First-principles data

| Compound | Symmetry | Case | Theory | Average volume per atom [Å^3/atom] | experimental value |
|---|---|---|---|---|---|
| Zr2TiPt4Si4 | Immm | -1.2% uniaxial strain along [010] | MACE-MPA-0 (machine-learned potential) | 16.2 | - |
| Cd4SSe2Te | P-4m2 | - | PET-OMAD-S+D3(BJ) (machine-learned potential) | 27.7 | - |
| Sn5S2Se2Te | C2/m | - | r²SCAN | 27.5 | - |
| Al4P4SZn | R3m | - | r²SCAN | 20.4 | - |
| NbPt3 | I4/mmm | +1.2% biaxial strain in the (001) plane | PBEsol | 15.5 | unstrained NbPt3 (P21/m): volume 15.35 Å³/atom (diffraction) |
| MoNi7 | P-6m2 | +0.5% biaxial strain in the (0001) plane | PBEsol | 11.0 | - |
| Al3Hf2Zn3 | Pmmm | - | PET-OMat-S (machine-learned potential) | 16.6 | - |
| Al2Co2NiRu3 | P4/mmm | - | PBEsol | 12.2 | - |
| Al2Ni3 | P4/mbm | at 6 GPa | PET-OMat-S (machine-learned potential) | 11.8 | - |
| PbHg2STe2 | Imm2 | - | PBEsol | 34.6 | - |
| Tl4MoS4 | P-43m | - | AM05 | 28.3 | - |
| Cs2ScSe4Y | P-3m1 | +2.4% biaxial strain in the (11-20) plane | BEEF-vdW | 33.0 | - |